First-principles data

monoclinic ZrTaS4 in #10 (same cell size and shape as TaPtS4) was studied in PBE+D3(BJ), where its mean nearest-neighbour distance equals 2.477 Å and its average Zr-site bond length (6 nearest neighbors) equals 2.538 Å.
In experiments on Cd2BaAs2 (P-3m1), the band gap is 0.4 eV (CaAl2Si2-type trigonal, ceramic, four-probe electrical resistivity versus temperature). Within PBE, CaAl2Si2-type Cd2BaAs2 is found to have a calculated min. direct gap of 0.214 eV.
tetragonal In3P2Sb in #119 was studied in PBEsol, where its average volume per atom equals 28 Å³/atom.
monoclinic TaLaBa2O6 in #12 was studied in PBEsol, where its a-axis lattice constant equals 10.48 Å, its lattice parameter b equals 6.063 Å, its c lattice constant equals 6.148 Å, its volumetric mass density equals 7.173 g/cm3, its mean nearest-neighbour distance equals 2.178 Å and its β angle of the conventional unit cell equals 125.1 °.
orthorhombic TiHf2ZrS8 in #21 was studied in PBE, where its formation energy from the elements equals -1.4 eV atom⁻¹.
tetragonal HfGeO4 in #88 was studied in SevenNet-0+D3(BJ) (machine-learned potential), where its formation energy from the elements equals -2.7 eV atom⁻¹.
Experiment gives TaLuO4 (phase not stated) a density of 9.75 g/cm³. monoclinic TaLuO4 in #4 was studied in PBEsol, where its volumetric mass density equals 10.14 g/cm3, its mean nearest-neighbour distance equals 2.026 Å, its a-axis lattice constant equals 5.091 Å, its lattice parameter b equals 5.147 Å, its c lattice constant equals 5.308 Å and its β angle of the conventional unit cell equals 98.58 °.
Within PBE, ZnFe2Se4 in Fd-3m (no spin) is found to have a calculated VBM–CBM gap of 0.0 eV.
Measurements on Ga0.25Al0.75N (alloy, wurtzite, P63mc) find a band gap of 5.25 eV (film, 300 K, deep-UV photoluminescence). Within LDA, tetragonal ordered Ga0.25Al0.75N in #115 is found to have a calculated VBM–CBM gap of 3.2 eV.
tetragonal Ru2CaSrO6 in #123 (under an applied pressure of 12 GPa) was studied in PBEsol (remark: doubtful), where its total magnetic moment per atom equals 0.3 μB/atom.
Experiment gives ZrBaO3 (Pm-3m) a band gap of 5.0 eV (perovskite, powder, optical spectroscopy). Within HSE06@PBE, cubic perovskite ZrBaO3 is found to have a calculated VBM–CBM gap of 5.0 eV.
Within PBE, tetragonal ZnTi2 in #139 (same cell size and shape as Hf2Zn) is found to have an average DOS within approximately ±0.2 eV of the Fermi level of 1.083 states/eV per atom, a mean Fermi velocity ⟨vF⟩ of 2.414 10⁵ m/s, a Voigt–Reuss–Hill shear modulus of 35.05 GPa, an aggregate Young's modulus Y (VRH) of 82.15 GPa, a C11 of 86.11 GPa and a C12 of 10.96 GPa.
Within rev-vdW-DF2, trigonal Ga2MgH8 in #164 is found to have a formation energy from the elements of 0.0 eV atom⁻¹.
trigonal Mn2V3Ba5O15 in #164 was studied in PBE+U, where its a-axis lattice constant equals 5.743 Å and its c lattice constant equals 11.87 Å.
tetragonal Au2BrF in #109 was studied in PBE+D3(BJ) (remark: without LO-TO splitting), where its highest phonon wavenumber at q = 0 (without LO–TO splitting) equals 381 1/cm.
When TiPbO3 (P4mm) is measured, the density is 7.96 g/cm³. cubic perovskite TiPbO3 was studied in PBEsol (remark: doubtful), where its volumetric mass density equals 8.373 g/cm3.
Ge2C3 in R3m (at 4 GPa) was studied in rVV10, where its a-axis lattice constant equals 2.894 Å, its c lattice constant equals 46.17 Å, its volumetric mass density equals 5.394 g/cm3, its mean nearest-neighbour distance equals 1.795 Å, its min. Ge–1NN distance equals 1.863 Å and its longest Ge bond length in the first coordination shell equals 2.533 Å.
tetragonal K2SbNbO6 in #123 was studied in HSEsol, where its calculated VBM–CBM gap equals 1.9 eV.
Within vdW-DF, cubic PtCs2H6 in #225 is found to have a bulk modulus B of 14 GPa.
hexagonal HfWS2Te2 in #187 was studied in PBE+D3(BJ), where its formation energy from the elements equals -0.8 eV atom⁻¹.
cubic Ti2PbSrO6 in #225 (uniaxial strain ∥ [111]: -1.5%) was studied in PET-OMAD-S (machine-learned potential), where its strain energy equals 2.175 meV atom⁻¹ and its axial stress under uniaxial loading (tensile positive) equals -3.958 GPa.
In the lab, unstrained Ta5Ge3 (α, tetragonal, I4/mcm) shows a = 6.6, c = 12.01 Å. tetragonal Ta5Ge3 in #140 ((001) biaxial strain, ε = +2.4%) was studied in PBEsol, where its a-axis lattice constant equals 6.760 Å, its c lattice constant equals 11.73 Å, its volumetric mass density equals 13.91 g/cm3, its mean nearest-neighbour distance equals 2.654 Å, its min. Ge–1NN distance equals 2.622 Å and its longest Ge bond length in the first coordination shell equals 2.934 Å.
Within MACE-MPA-0 (machine-learned potential), hexagonal Co3Ti3GeSi2 in #189 is found to have a formation energy from the elements of -0.7 eV atom⁻¹.
In experiments on Ga2ZnO4 (Fd-3m), the density is 6.17 g/cm³ (spinel, single crystal) and a = 8.34 Å (H1_1 (spinel type), diffraction). Ga2ZnO4 spinel was studied in PBEsol, where its volumetric mass density equals 6.129 g/cm3, its mean nearest-neighbour distance equals 1.980 Å, its a-axis lattice constant equals 8.352 Å and its average Zn-site bond length (4 nearest neighbors) equals 1.973 Å.